Calculated properties

Within DFT-r2SCAN, La<sub>4</sub>Te<sub>3</sub>S (R-3m) is found to have a unit-cell edge length a of 4.442 Å and a c lattice constant of 44.84 Å.
Al<sub>4</sub>In<sub>2</sub>PSb<sub>5</sub> (P1) was studied in DFT-PBEsol, where its unit-cell edge length a equals 4.367 Å, its lattice parameter b equals 7.559 Å and its c lattice constant equals 11.51 Å.
Within DFT-r2SCAN, a niobium-for-indium substitution in wurtzite InN (1 in 18) is found to have a unit-cell edge length a of 3.550 Å, a c lattice constant of 5.751 Å, a mean dopant-site bond length (CN = 4) of 1.971 Å and a ΔV<sub>atom</sub>/V<sub>atom</sub> of 0.621 %.
A phosphorus-for-silicon substitution in VSr<sub>3</sub>Si<sub>2</sub>O<sub>8</sub> (P-3m1) (1 in 6) was studied in DFT-r2SCAN, where its unit-cell edge length a equals 5.486 Å, its c lattice constant equals 7.015 Å, its mean dopant-site bond length (CN = 4) equals 1.551 Å and its ΔV<sub>atom</sub>/V<sub>atom</sub> equals 1.310 %.
A two-dimensional crystal of Si<sub>2</sub>Se was studied in DFT-HSE06, where its unit-cell edge length a equals 3.599 Å, its lattice parameter b equals 3.923 Å and its out-of-plane distance between the outermost atoms equals 6.987 Å.
Within DFT-r2SCAN, GaCuTi<sub>4</sub>N<sub>2</sub> (P-6m2) is found to have a unit-cell edge length a of 2.984 Å, a c lattice constant of 13.11 Å, a theoretical density of 5.793 g/cm3, an average nearest-neighbor distance of 2.239 Å and a min. internuclear distance of 2.073 Å.
Within DFT-r2SCAN, a gallium-for-silicon substitution in Re<sub>7</sub>U<sub>4</sub>Si<sub>6</sub> (Im-3m) (1 in 12) is found to have a unit-cell edge length a of 8.224 Å, a mean dopant-site bond length (CN = 5) of 2.639 Å and a ΔV<sub>atom</sub>/V<sub>atom</sub> of 0.323 %.
Sc<sub>4</sub>SeS<sub>3</sub> (Cmmm) was studied in DFT-r2SCAN, where its unit-cell edge length a equals 7.483 Å, its lattice parameter b equals 10.55 Å and its c lattice constant equals 3.722 Å.
Within DFT-r2SCAN, Pd<sub>9</sub>MnSc<sub>2</sub> (P4/mmm) is found to have a unit-cell edge length a of 3.950 Å and a c lattice constant of 11.86 Å.
A sulfur-for-selenium substitution (next to 1 Hg and 3 Zn) in Zn<sub>3</sub>HgSe<sub>3</sub>Te (Pm) (16.7% S) was studied in DFT-HSE06, where its unit-cell edge length a equals 7.220 Å, its lattice parameter b equals 4.165 Å, its c lattice constant equals 7.249 Å, its mean dopant-site bond length (CN = 4) equals 2.467 Å and its ΔV<sub>atom</sub>/V<sub>atom</sub> equals -1.653 %.
MoWS<sub>3</sub>Se (P2/m) was studied in HSE06+D3, where its unit-cell edge length a equals 5.488 Å, its lattice parameter b equals 3.169 Å, its c lattice constant equals 12.71 Å, its theoretical density equals 6.832 g/cm3, its average nearest-neighbor distance equals 2.404 Å and its conventional unit cell angle β equals 90.45 degrees.
Within DFT-r2SCAN, an antimony-for-silicon substitution in Cu<sub>2</sub>CaBaSi<sub>2</sub> (P-3m1) (1 in 8) is found to have a unit-cell edge length a of 4.139 Å, a c lattice constant of 9.337 Å, a mean dopant-site bond length (CN = 3) of 2.543 Å and a ΔV<sub>atom</sub>/V<sub>atom</sub> of 2.433 %.
Within DFT-r2SCAN, a Sb dopant on a P site in GaBaP2O8 (P-3) (1 out of 6) is found to have a unit-cell edge length a of 5.023 Å, a c lattice constant of 7.510 Å, a mean dopant-site bond length (CN = 4) of 1.869 Å and a ΔV<sub>atom</sub>/V<sub>atom</sub> of 3.224 %.
Ga<sub>2</sub>B<sub>5</sub>N<sub>6</sub>As (Cm) was studied in DFT-r2SCAN, where its unit-cell edge length a equals 9.469 Å, its lattice parameter b equals 2.847 Å and its c lattice constant equals 8.740 Å.
Ga<sub>3</sub>Sr<sub>2</sub> (Fdd2) was studied in DFT-r2SCAN, where its unit-cell edge length a equals 10.57 Å, its lattice parameter b equals 15.66 Å, its c lattice constant equals 6.337 Å, its theoretical density equals 4.865 g/cm3, its average nearest-neighbor distance equals 2.901 Å and its min. internuclear distance equals 2.677 Å.
GaInCdO<sub>4</sub> (Cm) was studied in DFT-r2SCAN, where its unit-cell edge length a equals 10.86 Å, its lattice parameter b equals 6.161 Å and its c lattice constant equals 6.396 Å.
A bismuth-for-molybdenum substitution (site 1 of 2) in Mo<sub>2</sub>TaZrS<sub>8</sub> (Pmm2) (1 in 4) was studied in r2SCAN+D3(BJ), where its unit-cell edge length a equals 3.428 Å, its lattice parameter b equals 12.21 Å, its c lattice constant equals 5.826 Å, its mean dopant-site bond length (CN = 6) equals 2.686 Å and its ΔV<sub>atom</sub>/V<sub>atom</sub> equals 5.184 %.
Mn substituting for Ni (site 2 of 4) in Sc3Ni7P4 (C2/m) (1 in 14) was studied in DFT-r2SCAN, where its unit-cell edge length a equals 13.91 Å, its lattice parameter b equals 3.666 Å, its c lattice constant equals 8.621 Å, its mean dopant-site bond length (CN = 3) equals 2.379 Å and its ΔV<sub>atom</sub>/V<sub>atom</sub> equals 1.066 %.
Within DFT-r2SCAN, a cobalt-for-ruthenium substitution in RuY<sub>3</sub>O<sub>7</sub> (C222<sub>1</sub>) (1 in 4) (remark: not the ground state) is found to have a unit-cell edge length a of 7.399 Å, a lattice parameter b of 10.38 Å, a c lattice constant of 7.331 Å, a mean dopant-site bond length (CN = 6) of 1.871 Å and a ΔV<sub>atom</sub>/V<sub>atom</sub> of -0.983 %.
Within DFT-HSE06, AlGa<sub>3</sub>N<sub>4</sub> (Pmm2) is found to have a unit-cell edge length a of 3.157 Å, a lattice parameter b of 6.315 Å and a c lattice constant of 4.460 Å.
In substituting for Ga in Heusler MnRu2Ga (Fm-3m) (1 in 8) was studied in DFT-r2SCAN (remark: not the ground state), where its unit-cell edge length a equals 5.994 Å, its mean dopant-site bond length (CN = 8) equals 2.672 Å and its ΔV<sub>atom</sub>/V<sub>atom</sub> equals 1.634 %.
A gallium-for-silicon substitution (9-fold site) in Rh<sub>3</sub>ScSi<sub>7</sub> (R-3c) (1 in 28) was studied in DFT-r2SCAN, where its unit-cell edge length a equals 7.542 Å, its c lattice constant equals 19.63 Å, its mean dopant-site bond length (CN = 9) equals 2.619 Å and its ΔV<sub>atom</sub>/V<sub>atom</sub> equals 0.393 %.
Sn<sub>11</sub>InGe<sub>12</sub>Si<sub>8</sub> (Cm) was studied in DFT-r2SCAN, where its unit-cell edge length a equals 14.57 Å, its lattice parameter b equals 8.345 Å and its c lattice constant equals 14.74 Å.
FeSi<sub>4</sub>P<sub>4</sub> (P1) was studied in DFT-HSE06, where its unit-cell edge length a equals 4.854 Å, its lattice parameter b equals 5.525 Å, its c lattice constant equals 6.042 Å, its theoretical density equals 3.422 g/cm3, its average nearest-neighbor distance equals 2.245 Å and its avg. distance from P to its 4 NNs equals 2.281 Å.
AlGa<sub>2</sub>BAs<sub>4</sub> (P-42m) was studied in DFT-r2SCAN, where its unit-cell edge length a equals 5.470 Å and its c lattice constant equals 5.430 Å.
An indium-for-germanium substitution in Zn<sub>2</sub>Ge<sub>2</sub>PAs<sub>3</sub> (C2) (1 in 8) was studied in DFT-r2SCAN, where its unit-cell edge length a equals 12.53 Å, its lattice parameter b equals 5.624 Å, its c lattice constant equals 5.607 Å, its mean dopant-site bond length (CN = 4) equals 2.574 Å and its ΔV<sub>atom</sub>/V<sub>atom</sub> equals 1.353 %.
Within DFT-r2SCAN, an indium-for-cobalt substitution in ZrCo<sub>2</sub>Si<sub>2</sub> (I4/mmm) (10% In) is found to have a unit-cell edge length a of 3.754 Å, a c lattice constant of 9.791 Å, a mean dopant-site bond length (CN = 4) of 2.477 Å and a ΔV<sub>atom</sub>/V<sub>atom</sub> of 3.904 %.
Within DFT-HSE06, cubic perovskite TlMnCl3 (Pm-3m) is found to have a unit-cell edge length a of 5.052 Å. Measurements on it find a = 5.025 Å (X-ray powder photographs).
Within DFT-r2SCAN, a chlorine-for-tellurium substitution in Ti<sub>5</sub>Te<sub>4</sub> (I4/m) (1 in 12) is found to have a unit-cell edge length a of 10.14 Å, a c lattice constant of 3.723 Å, a mean dopant-site bond length (CN = 6) of 2.656 Å and a ΔV<sub>atom</sub>/V<sub>atom</sub> of -1.906 %.
Within DFT-r2SCAN, an arsenic-for-sulfur substitution in Cu<sub>2</sub>CaS<sub>2</sub> (P-3m1) (1 in 18) is found to have a unit-cell edge length a of 3.899 Å, a c lattice constant of 6.541 Å, a mean dopant-site bond length (CN = 4) of 2.379 Å and a ΔV<sub>atom</sub>/V<sub>atom</sub> of 0.798 %.
Ta substituting for In in thortveitite-type In2Ge2O7 (C2/m) (25% Ta) was studied in DFT-r2SCAN, where its unit-cell edge length a equals 7.103 Å, its c lattice constant equals 4.874 Å, its mean dopant-site bond length (CN = 6) equals 2.005 Å and its ΔV<sub>atom</sub>/V<sub>atom</sub> equals 4.111 %.
Ga<sub>2</sub>IrSc (Cmcm) was studied in DFT-r2SCAN, where its unit-cell edge length a equals 4.191 Å, its lattice parameter b equals 9.643 Å, its c lattice constant equals 6.617 Å, its theoretical density equals 9.355 g/cm3, its average nearest-neighbor distance equals 2.593 Å and its min. internuclear distance equals 2.536 Å.